Crystal, Symmetry, System, Functional, Remark, Result, experimental value
MoS2, -, sheet, PBE+D3(BJ), -, ionization energy 5.92 eV, -
TaP2, I4/mmm, -, r²SCAN, -, density of states N(E) averaged over approximately E_F ± 0.4 eV 0.363 states/eV per atom, -
AsSbSe2Te, -, "sheet, two layers, turned 180°, Se over Se", DFT-LDA, doubtful, EA 4.96 eV, -
NiIr, Pmmn, "superlattice, 2/2 stacking", GGA-PBE, -, D_calc 16.23 g/cm3; average nearest-neighbor distance ⟨d_NN⟩ 2.528 Å; cell length a 2.687 Å; lattice constant b 3.713 Å; cell length c 5.144 Å; average distance from Ir to its 12 nearest neighbors 2.636 Å, -
LiScSe2, P-6m2, -, DFT-LDA, -, direction-averaged hole mass m_h (harmonic mean) 0.574 m_0, -
SnSiO4, P-421m, -, r²SCAN, -, average volume per atom 9.8 A^3/atom, -
Bi2Se2Te, -, sheet, HSE06@PBE, -, calculated energy gap 1.71 eV, -
W6ReMo, P2/m, "superlattice, 2/2 stacking", PET-OMAD-S (machine-learned potential), -, average volume per atom 15.5 A^3/atom, -
MnP-type PtGe, Pnma, -, GGA-PBE, -, average volume per atom 16.8 A^3/atom, volume 16.08 Å³/atom (diffraction)
PdGe, P63/mmc, -, SCAN, -, density of states N(E) averaged over approximately E_F ± 0.4 eV 0.424 states/eV per atom, -
GaSe, -, "sheet, 180°-twisted bilayer, Se-on-Se stacking", PBEsol+D3(BJ), -, bilayer binding energy 0.317 J/m^2, -
Al2AsSb, R3m, -, PET-OMat-S (machine-learned potential), -, ΔH_f -0.28 eV atom⁻¹, -